Simulation summary

- orthorhombic CoMn [Pmma]: DFT-r2SCAN atomic volume 10.1 A^3/atom
- monoclinic InKS [P21/m], biaxially strained by +1% in the (001) plane: DFT-r2SCAN atomic volume 30.9 A^3/atom
- cubic Cu3Nb [Pm-3m]: rVV10 atomic volume 14.3 A^3/atom
- tetragonal InIr2Sc3 [P4/mmm]: DFT-HSE06 atomic volume 18.7 A^3/atom
- CuPt-ordered In0.5Al0.5P, +2% strain applied along the [0001] axis: DFT-r2SCAN atomic volume 23.2 A^3/atom
- ScInN2 [P4/nmm]: DFT-r2SCAN atomic volume 12.0 A^3/atom
- rhombohedral Cd7S3SeTe3 [R3m]: PET-OMat-S (machine-learned potential) atomic volume 30.8 A^3/atom
- orthorhombic AlN3Sc2 [Immm], P = 4 GPa: DFT-r2SCAN atomic volume 10.3 A^3/atom
- orthorhombic Ba3Be2CaN4 [Amm2]: DFT-PBEsol atomic volume 18.5 A^3/atom
- rhombohedral CaIrLa2 [R3m], P = 6 GPa: DFT-r2SCAN atomic volume 31.2 A^3/atom
- tetragonal InY3 [P4/mmm]: rMS-RPBEl atomic volume 30.7 A^3/atom
- CaPd2Zn2 [I4/mmm]: vdW-DF2 atomic volume 20.9 A^3/atom
- orthorhombic Se2TeZn3 [Imm2], biaxially strained by -3% in the (001) plane: DFT-PBEsol atomic volume 23.5 A^3/atom
- rhombohedral CaN2Zr [R-3m]: PET-OMAD-S (machine-learned potential) atomic volume 13.0 A^3/atom
- hexagonal C2SSeV4 [P-6m2]: MACE-MPA-0 (machine-learned potential) atomic volume 11.5 A^3/atom
- tetragonal Ba3Se5Si [I4/mcm]: DFT-PBEsol atomic volume 29.0 A^3/atom
- H-phase AlNTi2, +1% strain applied along the [1-100] axis: DFT-HSE06 atomic volume 13.0 A^3/atom
- cubic zirconium monosilicide [Fm-3m]: PET-OMAD-S (machine-learned potential) atomic volume 19.0 A^3/atom; vs experiment: ZrSi (Cmcm): volume = 17.49 Å³/atom (diffraction)
- tetragonal Co2PdPt5 [I4/mmm], -1.2% strain applied along the [001] axis: DFT-PBEsol atomic volume 13.9 A^3/atom
- orthorhombic AlN4Sc2Y [Pmmm]: DFT-r2SCAN atomic volume 11.5 A^3/atom
- tetragonal AlMoV4 [P4/mmm]: DFT-PBEsol atomic volume 13.6 A^3/atom
- monoclinic Cl2K [C2/m]: DFT-r2SCAN atomic volume 32.0 A^3/atom
- rhombohedral CoIr3Ti2 [R-3m]: MS-PBEl atomic volume 14.6 A^3/atom
- orthorhombic CdLa2Si [Pmmm]: r2SCAN+SOC atomic volume 27.7 A^3/atom